{"formula": "triclinic HfSnS₃Se", "sg": "P-1", "case": "As_S center (site 1 of 3), sublattice concentration 1/12", "xc": "r2SCAN+rVV10", "calculated widest DOS gap near the Fermi level E_F [eV]": 0.560, "calculated gap between the highest occupied and lowest unoccupied levels [eV]": 0.000}
{"formula": "rhombohedral Pd₆Al", "sg": "R-3", "xc": "DFT-r2SCAN", "cell volume per atom [A^3/atom]": 14.7}
{"formula": "monoclinic V₃Co₇ (100) surface", "sg": "C2/m", "case": "d_slab = 18.6 Å", "xc": "DFT (LDA)", "calculated bandgap [eV]": 0.00}
{"formula": "Rb2CuTaS4", "sg": "Fddd", "case": "neutral S vacancy, 32-atom cell, from the pure elements", "xc": "BEEF-vdW", "remark": "doubtful: it includes the strain energy of another functional's geometry", "ΔE_f [eV]": 3.43}
{"formula": "rhombohedral InGa₄N₂As₃ (11-20) surface", "sg": "R3m", "case": "d_slab = 7.4 Å", "xc": "DFT-HSE06", "EA [eV]": 3.59}
{"formula": "Hf2TiSiO8", "sg": "I-4m2", "case": "Bi substituting for Ti, 1 in 4", "xc": "DFT-r2SCAN", "lattice constant a [Å]": 6.679, "c-axis length [Å]": 6.239, "average distance from the impurity site to the 4 nearest atoms [Å]": 2.082, "relative change in volume per atom [%]": 1.173}
{"formula": "tetragonal ErFe₂B₂ (100) surface", "sg": "I4/mmm", "case": "d_slab = 3.6 Å", "xc": "DFT-r2SCAN", "remark": "doubtful: the cell isn't fully relaxed", "calculated bandgap [eV]": 0.00}
{"formula": "hexagonal Ti₆BP₂", "sg": "P-62m", "xc": "PET-OMat-S (machine-learned potential)", "G_Hill [GPa]": 101.4, "Hill-averaged Young's modulus [GPa]": 249.1, "elastic stiffness constant C11 [GPa]": 285.1, "elastic stiffness constant C12 [GPa]": 95.01, "elastic stiffness constant C13 [GPa]": 89.05, "elastic stiffness constant C33 [GPa]": 257.4}
{"formula": "triclinic Ta₈Nb₅", "sg": "P-1", "case": "neutral V_Ta center (site 3 of 4), 26-atom simulation cell, Ta-rich chemical potentials", "xc": "r2SCAN+D3(BJ)", "remark": "doubtful: it includes the strain energy of another functional's geometry", "ΔE_f [eV]": 3.66}
{"formula": "rhombohedral Al₈C₃N₄", "sg": "R-3m", "case": "P_C center (6-fold site), sublattice concentration 1/9", "xc": "DFT-HSE06", "substitutional energy [eV]": 2.16}
{"formula": "cubic Zr₄Rh₄Sb₃As", "sg": "P-43m", "xc": "DFT-PBEsol", "remark": "doubtful", "one-third of the trace of the high-frequency dielectric tensor": 16.52, "mean long-wavelength refractive index": 4.064}
{"formula": "monoclinic GaAl₅N₅P", "sg": "Cm", "case": "neutral V_Al center (site 2 of 5), relative to the pure elements, supercell of 36 atoms", "xc": "LAK", "remark": "doubtful: it includes the strain energy of another functional's geometry", "ΔE_f [eV]": 2.31}
{"formula": "monoclinic Sc₃NO₃ (010) surface", "sg": "P2₁/m", "case": "d_slab = 4.7 Å", "xc": "DFT-HSE06", "E_vac − E_VBM [eV]": 5.67}
{"formula": "beta-ZrMo₂O₈", "xc": "DFT-HSE06", "threshold energy for strong absorption (10 per micrometer) [eV]": 4.723, "spectral reflectance at 589 nm [%]": 14.74, "589 nm refractive index": 2.246, "optical extinction coefficient at a wavelength of 589 nm": 0.000, "193 nm refractive index": 2.397, "optical extinction coefficient at a wavelength of 193 nm": 1.510}
{"formula": "hexagonal perovskite Ba₅Ta₄O₁₅", "xc": "BLYP", "calculated widest DOS gap near the Fermi level E_F [eV]": 3.165, "calculated gap between the highest occupied and lowest unoccupied levels [eV]": 3.165, "expt.": "band gap = 3.9 eV (layered perovskite type, powder)"}
{"formula": "monoclinic ZrTiGe₂O₈", "sg": "Cm", "case": "neutral V_Ge center (6-fold site), simulation box of 36 atoms", "xc": "DFT-r2SCAN", "net magnetic moment of the simulation cell (spin only) [Bohr magnetons]": 4.001, "largest single-site spin moment (m_max) [Bohr magnetons]": 0.930}
{"formula": "VSn3S3Se5", "sg": "Pm", "xc": "rVV10", "heat of formation [eV/atom]": -0.43}
{"formula": "tetragonal Ba₃LaAg₄ (110) surface", "sg": "P4/mmm", "case": "d_slab = 11.1 Å", "xc": "DFT-PBEsol", "work function Φ [eV]": 2.43}
{"formula": "trigonal Zr₈Ge₂C₃N₃", "sg": "P-3m1", "case": "neutral V_Ge center, simulation box of 48 atoms", "xc": "DFT-PBEsol", "density of states within about 0.4 eV of the Fermi energy [states/eV per atom]": 0.322}
{"formula": "orthorhombic Zr₂CoNiPd₂Ge₃", "sg": "Amm2", "xc": "PET-OMat-S (machine-learned potential)", "G_Hill [GPa]": 41.26, "Hill-averaged Young's modulus [GPa]": 113.2, "highest Γ-point phonon frequency of the simulation cell [cm^-1]": 263.4, "Poisson's ratio (Hill)": 0.371, "longitudinal wave speed c_L in a polycrystal [km/s]": 4.870, "S-wave velocity of the polycrystalline material [km/s]": 2.202}
{"formula": "WMoS4", "sg": "Pc", "case": "sheet, 2 layers", "xc": "HSE06+D3", "calculated bandgap [eV]": 2.02, "expt.": "WMoS4 (alloy, P63/mmc): band gap = 2.2 eV (1 layer, 300 K, scanning tunnelling spectroscopy)"}
{"formula": "tetragonal KTaN₂", "sg": "I-42d", "case": "O_N center, sublattice concentration 1/16", "xc": "DFT-r2SCAN", "substitutional energy [eV]": -1.15}
{"formula": "orthorhombic CdHgS₂", "sg": "Cmmm", "xc": "DFT-PBEsol", "E_mix (ref. HgS and CdS, both P42/mnm) [meV/atom]": 5.294}
{"formula": "monoclinic ScInS₃", "sg": "P2₁/m", "case": "two-dimensional crystal, 2 layers thick", "xc": "DFT (LDA)", "EA [eV]": 4.75}
{"formula": "tetragonal Sc₃CuAl₂", "sg": "P4/mmm", "xc": "HSE12s", "density of states within about 0.4 eV of the Fermi energy [states/eV per atom]": 0.475, "G_Hill [GPa]": 52.00, "Hill-averaged Young's modulus [GPa]": 129.0, "elastic stiffness constant C11 [GPa]": 132.8, "elastic stiffness constant C12 [GPa]": 46.95, "elastic stiffness constant C13 [GPa]": 69.51}
{"formula": "monoclinic V₅Al₂ (100) surface", "sg": "C2/m", "case": "d_slab = 13.7 Å", "xc": "PET-OMat-S (machine-learned potential)", "surface energy per unit area [J m⁻²]": 2.37}
{"formula": "rhombohedral KOsF₆ (11-20) surface", "sg": "R-3", "case": "d_slab = 3.8 Å", "xc": "DFT-r2SCAN", "mean nearest-neighbor separation [Å]": 1.988, "slab thickness between the outermost nuclei [Å]": 2.625, "minimum nearest-neighbour distance [Å]": 1.897}
{"formula": "Sr4SbBr5", "sg": "C2/m", "case": "(100) surface, 9.2 Å film", "xc": "optB86b-vdW", "calculated bandgap [eV]": 1.65}
{"formula": "tetragonal Sc₂CoAl₄Ge₂ (100) surface", "sg": "I4/mmm", "case": "d_slab = 8.0 Å", "xc": "HISS", "calculated bandgap [eV]": 0.00}
{"formula": "MgTi2Mo", "sg": "P4/mmm", "xc": "PET-OMAD-S (machine-learned potential)", "G_Hill [GPa]": 37.40, "Hill-averaged Young's modulus [GPa]": 98.22, "elastic stiffness constant C11 [GPa]": 172.2, "elastic stiffness constant C12 [GPa]": 80.07, "elastic stiffness constant C13 [GPa]": 62.20, "elastic stiffness constant C33 [GPa]": 89.76}
{"formula": "tetragonal Nb₂W (001) surface", "sg": "I4/mmm", "case": "d_slab = 14.6 Å", "xc": "SG4", "calculated bandgap [eV]": 0.00}
{"formula": "Y8C3NSe4", "sg": "R-3m", "xc": "DFT-PBEsol", "bulk modulus B_0 [GPa]": 109}